First-principles data

Crystal, Space group, System, experiment, Method, Remark, Volume [Å³/atom]
KScO₂, "R-3m, #166", biaxially strained by +0.8% in the (0001) plane, -, MACE-MPA-0 (machine-learned potential), -, 14.3
CdSnO3, R32, at 5 GPa, -, PET-OMat-S (machine-learned potential), -, 13.0
Sr₂ZrSnO₆, "Amm2, #38", -, -, rigid-ion Morse (force field), doubtful, 14.0
ordered ScGa₀.₅Al₀.₅O₃, "R3, #146", -, -, DFT (LDA), -, 9.9
rock-salt TiN, Fm-3m, +2% biaxial strain in the (110) plane, unstrained TiN (Fm-3m): volume = 9.49 Å³/atom (diffraction), MEAM (force field), -, 9.8
KInZr₂O₆, "P4/mmm, #123", at 5 GPa, -, DFT-r2SCAN, -, 13.4
TaRu₃C₄, "Cmmm, #65", -, -, DFT-PBE, -, 10.3
InGa₂Sb₃, "P6₃mc, #186", -, -, DFT-r2SCAN, -, 31.0
HgS, P63mc, +1% uniaxial strain along [11-20], unstrained HgS (F-43m): volume = 25.05 Å³/atom (diffraction), DFT-PBEsol, -, 25.5
Cu2Ga3Al3, P-4m2, -, -, PET-MAD-S 1.6 (machine-learned potential), -, 14.8
Sr₂BiTaO₆, "R-3, #148", biaxially strained by +1% in the (0001) plane, -, PET-OMAD-S+D3(BJ) (machine-learned potential), -, 14.5
SrGaSO₂, "P4/mmm, #123", -, -, DFT-PBE, -, 16.0
PdNiGe₂, "Pmn2₁, #31", biaxially strained by -1.2% in the (001) plane, -, PET-OMat-S (machine-learned potential), -, 15.1
B2 TiPt, -, -, volume = 16.26 Å³/atom (diffraction), optB88-vdW, -, 16.0
La₂V₂O₇, "I4₁/a, #88", -, -, PBE+U, -, 12.9
tetragonal perovskite BaTiO₃, -, at 2.5 GPa, "BaTiO3 (P4mm) at ambient pressure: volume = 12.81 Å³/atom (298 K, diffraction)", rigid-ion Morse (force field), doubtful, 12.6
L12-ordered Au₃Cu, -, [001] axis strained uniaxially by +2%, unstrained Au3Cu (Pm-3m): volume = 15.76 Å³/atom (diffraction), PET-OMAD-S (machine-learned potential), -, 15.7
Zr₂PbSiO₈, "I-4m2, #119", [001] axis strained uniaxially by +0.8%, -, DFT-PBEsol, -, 12.4
kotulskite (PdTe), P63/mmc, -, volume = 21.17 Å³/atom (diffraction), PET-MAD-S 1.6 (machine-learned potential), -, 21.9
Co₂NiRuSi₈, "Pmm2, #25", -, -, DFT-r2SCAN, -, 13.2
Na3OCl, Pm-3m, -2% biaxial strain in the (001) plane, unstrained Na3OCl (Pm-3m): volume = 18.18 Å³/atom (diffraction), DFT (LDA), -, 16.3
wurtzite CdO, "P6₃mc, #186", -, CdO (Fm-3m): volume = 12.95 Å³/atom (diffraction), DFT-r2SCAN, -, 16.5
Sc₂Au₂O₃Se₃, "C2, #5", -, -, PET-OMAD-S+D3(BJ) (machine-learned potential), -, 16.7
La₂ScAlO₆, "P4/mmm, #123", at 7.5 GPa, -, DFT-r2SCAN, -, 11.7
WMo₂Al, "Ama2, #40", [001] axis strained uniaxially by +2.4%, -, DFT-PBEsol, -, 15.2
Sr₂AlTaO₆, "P4/mmm, #123", biaxially strained by +1% in the (001) plane, -, DFT-r2SCAN, -, 12.2
stannite Cu₂HgSiTe₄, "I-42m, #121", [110] axis strained uniaxially by +1.5%, -, DFT-r2SCAN, -, 28.2
zinc-blende InAs, F-43m, -2% biaxial strain in the (001) plane, unstrained InAs (F-43m): volume = 27.79 Å³/atom (diffraction), r2SCAN+D4, -, 27.7
NaMgAs, "P4/nmm, #129", -, volume = 23.26 Å³/atom (diffraction), r2SCAN+D4, -, 22.6
CaGa₂, "P6₃/mmc, #194", biaxially strained by -1% in the (0001) plane, -, PET-OMat-S (machine-learned potential), -, 21.3
Ta2ZrCN2, Pm, -, -, DFT-PBE, -, 12.4
Al₂Rh, "P4/mmm, #123", -, -, WC, -, 16.7